| crystal | space group | case | method | remark | result | expt. |
|---|---|---|---|---|---|---|
| Mg4PdAg | P4/mmm | - | MACE-MPA-0 (machine-learned potential) | doubtful: it relaxed to a cell whose proportions differ from the given one's by over 8%; without LO-TO splitting | maximum zone-center phonon frequency (no LO-TO splitting) 277 cm⁻¹ | - |
| Ta2W2Mo | #107 | +1% [100] uniaxial strain | r²SCAN | - | lattice constant c 16.06 Å; theoretical density 16.50 g/cm³; average nearest-neighbor distance 2.760 Å; shortest W–neighbor distance in the first coordination shell 2.728 Å; longest W–X distance (X = first-shell neighbor) 3.264 Å; mean strain normal to the load axis -0.286 % | - |
| CsBi2F7 | #65 | +1.5% [001] uniaxial strain | GGA-PBEsol | - | calculated bandgap energy 3.55 eV | - |
| Cd2Zr3O8 | #12 | - | r²SCAN | - | ΔEf -2.87 eV atom⁻¹ | - |
| SrH4O2BrCl | #8 | - | HSEsol | - | electron effective mass 0.45 m_e | - |
| Nb2Ni3Pt | C2 | - | PET-OMat-S (machine-learned potential) | - | polycrystalline shear modulus in the Voigt-Reuss-Hill approximation 77.61 GPa; E_VRH 206.6 GPa; largest normal-mode wavenumber at the simulation cell's Brillouin-zone center 261.7 cm⁻¹; ΔE_mix vs. Immm NbPt2 and Immm NbNi2 -5.462 meV atom⁻¹; polycrystalline Poisson's ratio ν (Hill average) 0.331; longitudinal wave velocity of the polycrystalline aggregate 5.277 km s⁻¹ | - |
| HgZn5S6 | C222 | - | GGA-PBEsol | - | S-wave velocity of the polycrystalline material 2.471 km s⁻¹; Debye temperature from elastic constants 303.1 K | - |
| SrSnSSe | #25 | - | GGA-PBEsol | - | polycrystalline shear modulus in the Voigt-Reuss-Hill approximation 22.03 GPa; E_VRH 56.59 GPa; polycrystalline Poisson's ratio ν (Hill average) 0.284; longitudinal wave velocity of the polycrystalline aggregate 3.893 km s⁻¹; S-wave velocity of the polycrystalline material 2.137 km s⁻¹ | - |
| BeZn3S4 | P-43m | - | GGA-PBEsol | - | bulk modulus B 83 GPa | - |
| BeCdGe2As4 | #82 | - | GGA-PBEsol | - | Debye temperature from elastic constants 317.0 K | - |
| ScIrSn | F-43m | - | LDA | - | volume per atom 20.3 Å³ per atom | - |
| TaP | I41md | +1.6% biaxial strain in the (001) plane, other dimensions held | GGA-PBEsol | - | softest optical mode frequency at q = 0 (negative if unstable) 137.9 cm⁻¹ | - |
| Te2O3F2 | #2 | +2% (001) biaxial strain | HSE06+D3(BJ) | - | calculated Eg^dir 4.916 eV; strain energy per atom 2.401 meV atom⁻¹; average in-plane stress (tensile positive) 1.257 GPa | - |
| In2Y6Ga3Si | #107 | - | r²SCAN+SOC | - | D(E) averaged from about 0.4 eV below to about 0.4 eV above EF 0.621 states/eV per atom | - |
| Ti2CuPd5 | #139 | -1.2% (001) biaxial strain | TASK | - | magnetization M 0.16 μ_B/atom | - |
| ScZrZn2 | #38 | - | BEEF-vdW | - | D(E) averaged from about 0.2 eV below to about 0.2 eV above EF 1.018 states/eV per atom; average Fermi velocity 2.285 10⁵ m/s | - |
| WCu | #123 | in the WIr lattice | HSE | - | calculated bandgap energy 0.00 eV | - |
| YPdP | P63/mmc | - | GGA-PBEsol | without LO-TO splitting | maximum zone-center phonon frequency (no LO-TO splitting) 325 cm⁻¹ | - |
| Mg2LaYSc2Pt4 | #21 | - | GGA-PBEsol | - | ΔEf -0.92 eV atom⁻¹ | - |
| SrSnZnSb2 | #36 | in the BaSnZnSb2 lattice | optB88-vdW | - | D(E) averaged from about 0.2 eV below to about 0.2 eV above EF 0.136 states/eV per atom | - |
| In2PbCl6 | #146 | - | r²SCAN | - | largest normal-mode wavenumber at the simulation cell's Brillouin-zone center 276.9 cm⁻¹ | - |
| BeAu2SiTe4 | I-4 | - | PET-OMat-S (machine-learned potential) | - | elastic constant C44 28.89 GPa; polycrystalline Poisson's ratio ν (Hill average) 0.325; longitudinal wave velocity of the polycrystalline aggregate 3.367 km s⁻¹; S-wave velocity of the polycrystalline material 1.716 km s⁻¹; Debye temperature from elastic constants 188.3 K | - |
| Ti2RuMoC4 | #10 | - | PET-MAD-S 1.6 (machine-learned potential) | - | volume per atom 10.1 Å³ per atom | - |
| Mn6InGaC2 | #225 | +2% [001] uniaxial strain | r²SCAN | - | volume per atom 13.2 Å³ per atom | - |
| cadmium hafnate | #148 | - | HSE | - | calculated bandgap energy 4.57 eV | - |
| B5PAsSb3 | #44 | 1 GPa | PBEsol+D3 | - | volume per atom 15.6 Å³ per atom | - |
| W4Rh | #87 | - | r²SCAN | - | softest optical mode frequency at q = 0 (negative if unstable) 111.5 cm⁻¹ | - |
| 3R-Lu2CCl2 | - | 3 GPa | r²SCAN+rVV10 | - | calculated bandgap energy 1.11 eV | - |
| CdLa2SiO6 | #148 | - | sX-LDA | - | calculated Eg^dir 5.706 eV | - |
| SrAs2Se3S | P1 | - | GGA-PBEsol | - | bulk modulus B 21 GPa | - |
| CaO | P63mc | - | r²SCAN | without LO-TO splitting | maximum zone-center phonon frequency (no LO-TO splitting) 527 cm⁻¹ | CaO (Fm-3m): highest zone-centre phonon 311 cm⁻¹ |
| rock-salt magnesium selenide | - | - | HSE | - | calculated bandgap energy 2.65 eV | MgSe (zinc blende, F-43m): band gap 4.05 eV (300 K) |